Q: What does rVV10 give for VWSe2Te2 (P3m1, #156) (at the lattice parameters of TaWSe2Te2) (remark: without LO-TO splitting)?
A: The maximum zone-center phonon frequency (no LO-TO splitting) is 300 cm⁻¹.

Q: What does HSE06 give for gadolinium vanadium oxide (GdVO4) (P2/c, #13) (at the lattice parameters of GdTaO4) (remark: without LO-TO splitting)?
A: The maximum zone-center phonon frequency (no LO-TO splitting) is 868 cm⁻¹.
In experiments on unstrained GdVO4 (I41/a), the highest zone-centre phonon is 830 cm⁻¹ (Raman).

Task: estimate the r2SCAN result for potassium indium gallium oxide (K3In2GaO6) (C2/m, #12) (remark: without LO-TO splitting).
Answer: maximum zone-center phonon frequency (no LO-TO splitting) 516 cm⁻¹

Q: What does r2SCAN give for SrAuIn2Ge (I4mm) (remark: without LO-TO splitting)?
A: The maximum zone-center phonon frequency (no LO-TO splitting) is 199 cm⁻¹.